Calculated properties

Calculations on trigonal MgBaNa2PNO8 (space group P3, no. 143) with HSE06 yield a computed band-gap energy of 6.38 eV. Calculations on the (100) face of monoclinic VTa5C6 (space group C2/m, no. 12) (19.8-Å-thick slab) with PBEsol yield a work function of 3.71 eV. Calculations on orthorhombic GaLiNa2As2 (space group Cmce, no. 64) with PBE yield a computed band-gap energy of 0.67 eV. Calculations on the (10-10) face of hexagonal FeSe (space group P63/mmc, no. 194) (6.6-Å-thick slab) with PBE yield a surface energy σ of 0.56 J/m². Calculations on a neutral oxygen-site vacancy (next to 4 Mg and 2 Zn) in monoclinic ZnMgO2 (space group C2/m, no. 12) (24 atoms per supercell, pure elements as reference) with PBEsol yield a defect formation energy of 5.57 eV. Calculations on monoclinic Ga3In3Sb5As (space group Cm, no. 8) with PET-MAD-S 1.6 (machine-learned potential) yield an incompressibility of 46 GPa. With PBEsol, we obtain for a neutral P-on-Al antisite (next to 1 As and 3 P) in Ga2AlPAs2 (space group Pm) (24-atom cell) an average outward movement of the atoms coordinating the defect site of -0.013 angstrom and a largest displacement of a host atom of 0.124 angstrom. In experiments on GaAgO2 (3-layer polytype, R-3m), the bulk modulus is 169 GPa (powder, synchrotron XRD to 9.7 GPa). Calculations on tetragonal GaAgO2 (space group I-42d, no. 122) with MACE-MPA-0 (machine-learned potential) yield an incompressibility of 91 GPa. With PBEsol, we obtain for cubic Na3RbF4 (space group Pm-3m, no. 221) a m_e* of 0.55 m₀. With revPBE+D3(BJ)+SOC, we obtain for a two-dimensional (2D) nanosheet of rhombohedral Ga2SeS (space group R3m, no. 160) (3L) (remark: doubtful) a valence band maximum below the vacuum level of 5.02 eV. Experiment gives Si (Fd-3m) a volume of 20.02 Å³/atom (300 K, diffraction). With LDA, we obtain for Si an average volume per atom of 20.0 Å3/atom. Calculations on Sn2Si3C2Ge3 (space group P1) with AM05 yield a density of states N(E) averaged over approximately E_F ± 0.4 eV of 0.109 states/eV per atom. With PBEsol, we obtain for cadmium substituting for gallium (site 2 of 3) in trigonal AlGa3In2N6 (space group P3m1, no. 156) (16.7% Cd doping) a cell parameter a of 3.291 angstrom, a c of 16.48 angstrom, an average nearest-neighbor distance at the 4-coordinate dopant site of 2.191 angstrom and a change in average atomic volume of 2.748 %. With PBEsol, we obtain for the (100) face of orthorhombic ThGe2 (space group Cmmm, no. 65) (6.0-Å-thick slab) a density of states N(E) averaged over approximately E_F ± 0.2 eV of 0.935 states/eV per atom. With PBE, we obtain for a neutral germanium-site vacancy (site 2 of 6) in monoclinic Ge6Si (space group C2/m, no. 12) (Ge-rich environment, 56 atoms per supercell) (remark: doubtful) a defect formation energy of 1.99 eV. Calculations on trigonal AlMoSi (space group P3212, no. 153) with LAK yield a density of states N(E) averaged over approximately E_F ± 0.4 eV of 0.412 states/eV per atom. Calculations on a neutral selenium-site vacancy (site 4 of 7) in trigonal Mo2Nb2SSe7 (space group P3m1, no. 156) (supercell size: 36 atoms) with GFN1-xTB (tight binding) (remark: doubtful: it relaxed to a cell whose proportions differ from the given one's by over 8%) yield a density of states N(E) averaged over approximately E_F ± 0.4 eV of 0.550 states/eV per atom. With PBEsol, we obtain for the (010) face of orthorhombic CuNiCo (space group Imm2, no. 44) (7.0-Å-thick slab) a surface energy σ of 2.41 J/m². Calculations on the (110) face of orthorhombic SnHfS4 (space group Imma, no. 74) (10.3-Å-thick slab) with r2SCAN yield a valence band maximum below the vacuum level of 6.46 eV. Calculations on the (110) face of tetragonal CoMnTi2 (space group P4/mmm, no. 123) (4.2-Å-thick slab) with MACE-MPA-0 (machine-learned potential) yield a surface energy σ of 2.05 J/m². Calculations on tetragonal ZrHfO4 (space group P-4m2, no. 115) with PBEsol yield an average volume per atom of 10.9 Å3/atom. With LDA, we obtain for the (100) face of tetragonal SnMg2SiN4 (space group I-4, no. 82) (7.1-Å-thick slab) a work function of 5.47 eV. With PBEsol, we obtain for a neutral vanadium antisite on the phosphorus site in orthorhombic VZrP (space group Pnma, no. 62) (supercell size: 24 atoms) a density of states N(E) averaged over approximately E_F ± 0.4 eV of 0.637 states/eV per atom. Measurements on bulk LiCl (phase not stated) find a band gap of 9.4 eV (minimum gap). With PBE+D3(BJ), we obtain for the (11-20) face of wurtzite LiCl (5.9-Å-thick slab) a computed band-gap energy of 5.78 eV. Calculations on the (0001) surface of hcp Co (space group P63/mmc) (5.9 Å film) with PBE yield a density of states N(E) averaged over approximately E_F ± 0.2 eV of 1.139 states/eV per atom, a spin polarisation of the electronic states near the Fermi level of -73.66 % and a maximum local spin moment of 1.788 Bohr magnetons. Calculations on orthorhombic CdZn3S3Se (space group Amm2, no. 38) with RPBE (remark: doubtful: it includes the strain energy of another functional's geometry) yield a ΔE_mix vs. Amm2 Zn4S3Se and Amm2 Cd4S3Se of 32.82 meV per atom. Measurements on YbSi (Cmcm) find a = 4.19, c = 3.77 Å (on the paper's own axes). Calculations on CrB-type YbSi with r2SCAN yield a cell parameter a of 4.340 angstrom, a cell parameter along the b axis of 10.49 angstrom and a c of 3.828 angstrom. With r2SCAN, we obtain for a two-dimensional (2D) nanosheet of HfNCl a valence band maximum below the vacuum level of 6.99 eV. Calculations on the (110) surface of 3C-SiC (space group F-43m) (4.6 Å film, hydrogen-capped) with PBE yield a valence band maximum below the vacuum level of 5.18 eV. Calculations on a neutral sulfur antisite on the tellurium site (site 1 of 3) in a sheet of BiSb3S3Te3 (supercell size: 20 atoms) with HSE06@PBE yield a computed largest energy gap near the Fermi level of 1.201 eV and a computed occupied-unoccupied gap of 1.201 eV. With PBE, we obtain for a neutral Li vacancy in LiNO3 (space group R-3c) (30-atom cell) a total spin magnetic moment of the cell of 1 Bohr magnetons and a maximum local spin moment of 0.039 Bohr magnetons. With LDA, we obtain for the (110) face of B2 AlIr (14.8-Å-thick slab) (remark: doubtful: it includes the strain energy of another functional's geometry) a surface energy σ of 2.10 J/m².